AlB2-type ZrB2 (space group P6/mmm) by SevenNet-l3i5 (machine-learned potential) -> atomic volume 10.4 Å3/atom; vs experimental value: volume 10.18 Å³/atom (diffraction)
tetragonal Pt<sub>2</sub>TeSe (space group P4/mmm, tetragonal) by MACE-MPA-0 (machine-learned potential) -> atomic volume 20.6 Å3/atom
orthorhombic Rb<sub>2</sub>Li<sub>2</sub>ZrS<sub>4</sub> (space group C222, orthorhombic) by DFT-PBEsol -> atomic volume 26.3 Å3/atom
RuAl2 (space group Fddd) by DFT-HSE06 -> Debye temperature Θ<sub>D</sub> from the average sound velocity 606.0 K; vs experimental value: Debye temperature 520 K (orthorhombic TiSi2 type, ceramic, from elastic constants, ultrasonic pulse echo)
tetragonal Zr<sub>3</sub>In<sub>2</sub>Ga (space group P4/mmm, tetragonal), -0.75% uniaxial strain along [100] by DFT-r2SCAN -> DOS near E<sub>F</sub> (about ±0.2 eV) 0.601 states/eV per atom, strain energy 0.595 meV atom⁻¹, applied uniaxial stress (σ > 0 for tension) -1.114 GPa
Ba2LaRuO6 (space group R-3), +0.8% uniaxial strain along [1-100] by DFT-r2SCAN (remark: doubtful: the cells may differ in a second way, such as a distortion that only some of them made, so their differences needn't come from the stated change) -> calculated E<sub>g</sub> 0.98 eV
K2NaLaF6 (space group No. 87), biaxially strained by +1.5% in the (001) plane, cell otherwise fixed by DFT-HSE06 -> electron effective mass m* 0.57 m₀
orthorhombic In<sub>4</sub>AlP<sub>2</sub>Sb<sub>3</sub> (space group Imm2, orthorhombic) by PET-MAD-S 1.6 (machine-learned potential) -> Debye temperature Θ<sub>D</sub> from the average sound velocity 240.5 K
orthorhombic SrSc<sub>2</sub>S<sub>3</sub>O (space group Cmc2<sub>1</sub>, orthorhombic), +1.5% biaxial strain in the (001) plane by DFT-r2SCAN -> calculated E<sub>g</sub> 1.38 eV
WMoTe4 (space group Amm2) by DFT-HSE06 (remark: doubtful: it includes the strain energy of another functional's geometry) -> formation energy per atom -0.22 eV/atom
tetragonal Au<sub>8</sub>Ag (space group I4/mmm, tetragonal), +1% uniaxial strain along [110] by r2SCAN+rVV10 -> atomic volume 17.4 Å3/atom
HgN6 (space group P21/c) by PBEsol+D3(BJ) (remark: doubtful) -> electron effective mass m* 6.02 m₀
monoclinic ZrW<sub>2</sub>TiC<sub>4</sub> (space group C2/m, monoclinic), +1.6% biaxial strain in the (001) plane by DFT-r2SCAN -> DOS near E<sub>F</sub> (about ±0.2 eV) 0.321 states/eV per atom, strain energy 10.78 meV atom⁻¹, half-trace of the in-plane stress tensor (compression negative) 9.359 GPa
AuAgCl6 (space group P312), +1.5% biaxial strain in the (0001) plane by PBEsol+D3 -> calculated min. direct gap 0.513 eV
rhombohedral NiPbH<sub>6</sub> (space group R-3m, rhombohedral) by vdW-DF-cx (remark: doubtful: it includes the strain energy of another functional's geometry) -> formation energy per atom 0.15 eV/atom
rhombohedral CsIO<sub>3</sub> (space group R3m, rhombohedral) by PBEsol+D3(BJ) -> electron effective mass m* 0.54 m₀